First-principles data

| Compound | Symmetry | Theory | Remark | Result | experiment |
|---|---|---|---|---|---|
| 2H-silver gallate | - | r²SCAN+rVV10 | - | net magnetic moment 0.00 μB per atom | - |
| Ba4Fe4O11 | P1 | r2SCAN meta-GGA | - | shear modulus 50 GPa; Young's modulus 128 GPa | - |
| CsLaZnS3 | Cmcm | r²SCAN+rVV10 | - | formation energy -1.78 eV per atom | - |
| L10 TiGa | P4/mmm | r²SCAN+rVV10 | - | formation energy -0.55 eV per atom | - |
| ScSbSe3 | R3m | optB86b-vdW | - | net magnetic moment 0.00 μB per atom | - |
| ScAsS | Pnma | DD-RSH-CAM with spin-orbit coupling | - | computed band gap 0.43 eV | - |
| Ag7ZnCr8Hf8S32 | Fmm2 | r2SCAN meta-GGA | - | shear modulus 28 GPa; Young's modulus 75 GPa | - |
| Bi2InTe4 | R-3m | DFT-LDA | - | formation energy -0.22 eV per atom | - |
| lithium nickel phosphate | Cmcm | r²SCAN+U | - | largest atomic moment 1.73 μB; magnetisation 0.00 T; lead of parallel spins over the best other order -7 meV per magnetic atom | LiNiPO4 (olivine, Pnma): ordered moment 2.2 μB (for Ni) |
| Rh18Zn10AlB8 | P4/mbm | r²SCAN, Reuss's bound at 300 K | - | Reuss bulk modulus at 300 K by r2SCAN 204.7 GPa | - |
| Sc5Si6 | Cmcm | r2SCAN meta-GGA | - | density 3.36 g/cm³; energy above competing phases 32 meV/atom; cohesive energy 5.14 eV/atom; states at Fermi level 0.48 per eV per atom | - |
| Ta24VW7 | Fmmm | r2SCAN meta-GGA | the magnetic order is undecided | largest atomic moment 1.31 μB; magnetisation 0.03 T; size of the spin polarisation at Fermi level 4 %; lead of parallel spins over the best other order 3 meV per magnetic atom | - |
| IrZnIn | P42/mmc | r2SCAN meta-GGA | - | volume 19.2 Å³ per atom | - |
| ZnBe2S3 (100) | Fdd2 | r2SCAN meta-GGA | - | ionization potential 6.63 eV | - |
| Sr2LaSbO6 | P21/c | HSE06, of the electrons alone, at long wavelengths | - | birefringence 0.014; refractive index 1.900 | - |
| Cu8Al7VO16 | R-3m | B3LYP | - | volume 10.4 Å³ per atom | - |